Calculated properties

YScCl₃ (space group C2/m)
functional: HSEsol
mean atomic volume: 23 A^3/atom

PbCO₃ (lead carbonate) (space group P2₁/m)
functional: r2SCAN+rVV10
magnetic moment: 0.0 μB per atom

LiLuSi (space group P-62m)
functional: DFT (r2SCAN)
ΔHf: -0.6 eV/atom

HfZrSi₂Se₂ (space group P4/nmm)
functional: DFT (r2SCAN)
ΔHf: -1.1 eV/atom

LiBiS2 (space group I41/amd)
functional: hybrid DFT (HSE06)
mean atomic volume: 21 A^3/atom

RbOH·2H2O (space group I4mm)
functional: DFT (PBEsol)
mean atomic volume: 10 A^3/atom

KIO4 (space group I41/a)
functional: r2SCAN+rVV10
mean atomic volume: 17 A^3/atom
experimental value: volume 17.49 Å³/atom (diffraction)

PdGeS (space group Cc)
functional: r2SCAN+rVV10
bulk modulus B: 93 GPa

Na₂Sr₂NF₃ (space group R-3m)
functional: r2SCAN+rVV10
calculated density: 3.91 g cm⁻³
decomposition energy (negative if stable): 56 meV/atom
atomization energy per atom: 4.20 eV/atom

Ra₂BiTaO₆ (space group C2)
functional: hybrid DFT (HSE06)
mean atomic volume: 17 A^3/atom

TiMn2 (space group P63/mmc)
functional: DFT (PBE)
mean atomic volume: 13 A^3/atom
experimental value: volume 13.27 Å³/atom (diffraction)

elpasolite Cs₂KVF₆
functional: DFT (PBE)
mean atomic volume: 19 A^3/atom
experimental value: volume 18.51 Å³/atom (diffraction)

Ti₂N₂IBr (space group Pmmn)
functional: rev-vdW-DF2
calculated density: 4.67 g cm⁻³
decomposition energy (negative if stable): 17 meV/atom
Fermi-level density of states: 0.09 per eV per atom

LiSi₄C₂N₃ (space group Cmc2₁)
functional: PBEsol, harmonic
lowest non-acoustic phonon frequency at Γ using the PBEsol functional (negative values denote imaginary modes): 242 1/cm
PBEsol wavenumber of the highest mode at q = 0 with no LO-TO correction: 1065 1/cm
lowest phonon frequency at cell-doubling q-points (PBEsol, negative if imaginary): 107 1/cm
largest imaginary phonon frequency from PBEsol (shown as negative, 0 if none): 0 1/cm
upper edge of the PBEsol phonon spectrum: 1145 1/cm
mean vibrational frequency calculated with the PBEsol functional: 570 1/cm

Ba₂AuSbO₃ (space group I4mm)
functional: hybrid DFT (HSE06)
theoretical smallest direct gap: 0.80 eV

Gd2CuO2N (space group Immm)
functional: r2SCAN+rVV10
calculated density: 8.07 g cm⁻³
decomposition energy (negative if stable): 114 meV/atom
atomization energy per atom: 6.27 eV/atom